Experiment gives unstrained LiI (rock salt, Fm-3m) a band gap of 6.1 eV (mostly low-temperature values). Calculations on rock salt lithium iodide ((001)-plane biaxial strain: -2%) with HSE06@PBE yield a computed lowest direct bandgap of 5.534 eV.
With HSEsol, we obtain for hexagonal SnBeS2 (P-6m2) a computed lowest direct bandgap of 1.927 eV.
Calculations on orthorhombic Mg2BiSb3O12 (Cmm2) with PBEsol yield a computed lowest direct bandgap of 0.518 eV.
Calculations on Sn2Ge3S2Te3 (Cm) with PBE0@PBE yield a computed lowest direct bandgap of 1.404 eV.
Experiment gives AlH3 (R-3c) an optical gap of 3.72 eV (powder, UV-vis diffuse reflectance absorption edge). Calculations on alpha′-alane with HSE06@PBE yield a computed lowest direct bandgap of 4.341 eV.
Calculations on a sheet of Mo3S4Se2 with PBEsol yield a computed lowest direct bandgap of 1.736 eV.
Calculations on tetragonal NaMnBi (P4/nmm) ((110)-plane biaxial strain: -0.75%) with vdW-DF-cx yield a computed lowest direct bandgap of 0.604 eV.
Calculations on CdHgSeTe (R3m) (at 3 GPa) with HSE06+D3(BJ) yield a computed lowest direct bandgap of 0.431 eV.
With PBE, we obtain for tetragonal SrBaHf2O6 (P4/mmm) (-1.5% axial strain in the [110] direction) a computed lowest direct bandgap of 3.927 eV.
With r²SCAN, we obtain for a sheet of AgP2BiS6 (using the AgP2BiSe6 cell parameters) (remark: doubtful: a control may not isolate what it is meant to, or may not be quite as described) a computed lowest direct bandgap of 2.504 eV.
With HSEsol, we obtain for monoclinic Y2SiGeO7 (Cm) a computed lowest direct bandgap of 6.160 eV.
With PBE0, we obtain for orthorhombic In3AlSb4 (Pmm2) ((100)-plane biaxial strain: -0.75%) a computed lowest direct bandgap of 1.490 eV.